Compound & Space group & Functional & Result & experiment \\
\hline
Rb2PtH6 & Fm-3m & r²SCAN & cell volume per atom 17.1 Å^3/atom & - \\
C14H8N2 & C2/c, no. 15 & r2SCAN+rVV10 & cell volume per atom 9.9 Å^3/atom & volume = 10.55 Å³/atom (173 K, diffraction) \\
SrZn6Si2 & P4/mmm, no. 123 & r²SCAN & average Bader charge of Sr 1.33 e; average Bader charge of Zn 0.02 e; average Bader charge of Si -0.73 e & - \\
PdPt4Au2 & Cmmm, no. 65 & r²SCAN & density of states at the Fermi level with spin-orbit coupling 1.07 per eV per atom & - \\
NbFeGe2 & P4/nmm, no. 129 & r²SCAN & shear modulus G 86.8 GPa; Young modulus 220 GPa; Poisson's ratio 0.26; theoretical density 7.98 g/cm^3; incompressibility K 154 GPa; universal anisotropic index 0.52 & - \\
Li4BaCu3F12 & Im-3 & r2SCAN+U & calculated band gap Eg 3.72 eV & - \\
Sr2MgAg & P4/mmm, no. 123 & r²SCAN & bulk modulus B0 25 GPa & - \\
AgMgInSe3 & Cm & r2SCAN+rVV10 shifted to the HSE06 gap & long-wavelength refractive index 2.47; ε_inf 6.12; n(589 nm) 2.71; long-wavelength Δn 0.035; birefringence at a wavelength of 589 nm 0.171; absorption threshold for vertical transitions at α = 1 μm⁻¹ 1.39 eV & - \\
TaNb2Te4Se2 & P3m1, no. 156 & HSE & calculated band gap Eg 0.00 eV & - \\
RbPuVS4 & P21/m & r2SCAN+rVV10 & electron effective mass at 6° from the normal to the bc plane 3.6 m_0; conduction-band effective mass along b 3.9 m_0; electron effective mass at 6° from the c axis 16 m_0 & - \\
NaCu3V4O12 & Im-3 & r²SCAN & cell volume per atom 9.4 Å^3/atom & - \\
La8CoIrPt2 & P2/m, no. 10 & r²SCAN & cell volume per atom 32.5 Å^3/atom & - \\
Bi2FeO(SeO3)2Cl3 & P21/m, no. 11 & HSE & calculated band gap Eg 3.09 eV & - \\
Na5Br4Cl & Immm, no. 71 & r2SCAN+rVV10 & DOS effective mass md* of the conduction band 0.34 m_0; effective density of states for electrons at room temperature 5e+18 cm⁻³; CB1–CB2 separation 1.91 eV; effective hole mass 2.0 m_0; mdh* 3.3 m_0; valence-band effective DOS at room temperature 1.5e+20 cm⁻³ & - \\
MgAs2O6 & P63/mcm & r2SCAN shifted to the HSE06 gap & long-wavelength refractive index 1.82; ε_inf 3.30; n(589 nm) 1.84; long-wavelength Δn 0.070; birefringence at a wavelength of 589 nm 0.073; Abbe number 58 & - \\
Hg2V3Br8 & C2/m, no. 12 & r2SCAN+U+rVV10 & magnetisation μ0M 0.19 T; DOS spin polarization at EF 80 % & - \\
argentous fluoride & P21/m, no. 11 & r²SCAN & density of states at the Fermi level 0.033 per eV per atom & - \\
CaMgIrSn & Cmc21 & r²SCAN & ρ × λ (worst axis) 83.3 ×10⁻¹⁶ Ω m² & - \\
LiMn3F7 & Cmcm, no. 63 & r2SCAN+U & maximum integrated spin magnetization within an atomic sphere 4.34 μB; total energy of the lowest non-AM ordering minus that of the lowest AM ordering -2.4 meV per magnetic atom & - \\
Mg5Se4S & Immm, no. 71 & r²SCAN & zz component of the S electric-field-gradient tensor in its principal axis system 1.24 ×10²¹ V/m²; S-site field-gradient asymmetry parameter 0.44; S quadrupolar coupling magnitude 2.08 MHz; S NQR frequency ν_NQR (highest line) 1.07 MHz & - \\
CsGaTe2 & C2/c, no. 15 & r2SCAN+rVV10 & average Bader charge of Cs 0.78 e; average Bader charge of Ga 0.71 e; average Bader charge of Te -0.75 e & - \\
Ca2MnPt3 & R-3m, no. 166 & r²SCAN & Mn–Pt nearest-neighbor distance 2.63 Å; Ca–Pt nearest-neighbor distance 3.06 Å & - \\
MgAl2Te4 & I-4, no. 82 & r2SCAN+rVV10 shifted to the HSE06 gap & ordinary index no at 589 nm (E ⊥ c) 2.73; RI at 589 nm (along c) 2.76 & - \\
SrCd2P2 & P-3m1, no. 164 & r2SCAN+SOC & spin-orbit split-off energy 0.053 eV; VB spin splitting 0.00 meV; spin-splitting coefficient αVB 0.00 eV Å; spin-splitting energy ΔE (CB) 0.00 meV; spin-splitting parameter α of the conduction band 0.00 eV Å & - \\